{"formula": "Fe₃Co(0 1 0) surface", "sg": "Cmmm", "case": "4.0 Å thick", "xc": "DFT-LDA", "work function [eV]": 4.14}
{"formula": "GaBNSb", "sg": "P3m1", "case": "(11-20) surface, 5.2 Å film", "xc": "DFT (PBEsol)", "work function [eV]": 4.60}
{"formula": "Co", "case": "thin film exposing the (111) face, approximately 8 Å thick, with Ru on the outermost Co sites", "xc": "DFT (PBE)", "work function [eV]": 5.18}
{"formula": "NiAl", "case": "thin film exposing the (110) face, approximately 8 Å thick, with Ga on the outermost Al sites", "xc": "DFT (PBEsol)", "work function [eV]": 4.85}
{"formula": "FePTe₃", "case": "neutral P-on-Te antisite in a sheet, 30-site supercell", "xc": "r2SCAN meta-GGA", "work function [eV]": 4.52}
{"formula": "Mg₂ZnSi₂(0 0 1) surface", "sg": "P2/c", "case": "16.7 Å thick", "xc": "PBE+D4", "work function [eV]": 3.67}
{"formula": "AuCu", "sg": "P-6m2", "case": "(11-20) surface, 8.6 Å film", "xc": "DFT (PBE)", "work function [eV]": 4.81}
{"formula": "B33 ZrNi(0 0 1) surface", "sg": "Cmcm", "case": "6.0 Å thick", "xc": "DFT (PBEsol)", "work function [eV]": 3.91}
{"formula": "fcc Au(1 1 1) surface", "case": "14.2 Å thick", "observed": "work function = 5.3 eV (single crystal, (111) face)", "xc": "DFT (PBEsol)", "remark": "doubtful", "work function [eV]": 5.26}
{"formula": "ZrN(101̄0) surface", "sg": "P6₃/mmc", "case": "11.0 Å thick", "observed": "ZrN (Fm-3m): work function = 3.9 eV", "xc": "DFT (PBEsol)", "work function [eV]": 4.01}
{"formula": "LaPtGe(1 1 0) surface", "sg": "I4₁md", "case": "4.6 Å thick", "xc": "DFT (PBE)", "work function [eV]": 3.04}
{"formula": "B20 NiSi(0 0 1) surface", "sg": "P2₁3", "case": "8.9 Å thick", "observed": "NiSi (Pnma): work function = 4.82 eV", "xc": "r2SCAN meta-GGA", "work function [eV]": 4.81}
{"formula": "TiMoN₂(112̄0) surface", "sg": "P6₃/mmc", "case": "5.7 Å thick", "xc": "DFT (PBE)", "work function [eV]": 3.53}
{"formula": "RhCo(101̄0) surface", "sg": "P6₃/mmc", "case": "9.0 Å thick", "xc": "DFT (PBEsol)", "work function [eV]": 5.00}
{"formula": "PdNb2Se5S", "case": "sheet", "xc": "PW91", "remark": "doubtful", "work function [eV]": 5.26}
{"formula": "face-centered cubic Cs(1 1 0) surface", "case": "13.4 Å thick", "observed": "Cs (bcc, Im-3m): work function = 2.18 eV (single crystal, (110) face)", "xc": "DFT (PBEsol)", "work function [eV]": 2.04}
{"formula": "Ag₂Cd(1 1 0) surface", "sg": "Immm", "case": "9.8 Å thick", "xc": "optB88-vdW", "work function [eV]": 4.46}
{"formula": "Hf₂Ge(1 0 1) surface", "sg": "I4/mcm", "case": "4.1 Å thick", "xc": "DFT (PBEsol)", "work function [eV]": 3.83}
{"formula": "TaNbRu2", "sg": "P4/mmm", "case": "(110) surface, 4.3 Å film", "xc": "DFT (PBE)", "work function [eV]": 3.96}
{"formula": "TaS₂", "sg": "R3̄m", "case": "two-dimensional crystal, 2-layer stack", "observed": "TaS2 (P63/mmc): work function = 5.6 eV", "xc": "optB88-vdW", "work function [eV]": 5.33}
{"formula": "Cu2WP2Cl2", "sg": "Fmm2", "case": "sheet, 3 layers", "xc": "PBE+D3(BJ)", "remark": "doubtful", "work function [eV]": 3.89}
{"formula": "ordered W₀.₅Mo₀.₅Si₂", "case": "thin film exposing the (100) face, thickness ≈ 8 Å, indexed as {001} in the underlying tetragonal cell", "xc": "RPBE", "work function [eV]": 4.41}
{"formula": "MoPt2-type VNi₂(1 0 0) surface", "case": "3.7 Å thick", "xc": "DFT (PBE)", "work function [eV]": 4.10}
{"formula": "HfZr₂N₃(101̄0) surface", "sg": "P3̄m1", "case": "5.6 Å thick", "xc": "WC", "work function [eV]": 3.32}
{"formula": "zeta-Nb₄C₃(112̄0) surface", "case": "4.7 Å thick", "xc": "r2SCAN meta-GGA", "work function [eV]": 3.62}
{"formula": "delta-WN", "sg": "P-6m2", "case": "(11-20) surface, 8.6 Å film", "observed": "WN (phase not stated): work function = 5 eV (capacitor top electrode material)", "xc": "r2SCAN meta-GGA", "work function [eV]": 4.50}
{"formula": "Janus PtSSe", "case": "two-dimensional crystal, 4-layer stack", "xc": "PBE+D3(BJ)", "remark": "doubtful", "work function [eV]": 5.58}
{"formula": "CoPtSi2", "case": "(010) film, about 12 Å thick (on the ordered crystal's own axes), with Pd for the outermost Pt", "xc": "DFT (PBEsol)", "work function [eV]": 4.46}
{"formula": "ε-Ag₃Sn(1 0 0) surface", "sg": "Pmmn", "case": "4.8 Å thick", "xc": "DFT (PBEsol)", "work function [eV]": 4.43}
{"formula": "ordered Hf₀.₅Ti₀.₅Si₂(1 1 0) surface", "sg": "F222", "case": "4.2 Å thick", "xc": "DFT (PBEsol)", "remark": "doubtful", "work function [eV]": 3.73}
{"formula": "ordered Zr₀.₂Ti₀.₈N(0 0 1) surface", "sg": "I4/m", "case": "4.3 Å thick", "xc": "PW91", "work function [eV]": 2.18}
{"formula": "bcc Fe(1 1 1) surface", "sg": "Im3̄m", "case": "7.4 Å thick", "observed": "work function = 4.81 eV (bcc, single crystal, (111) face, photoemission)", "xc": "DFT (PBE)", "work function [eV]": 3.89}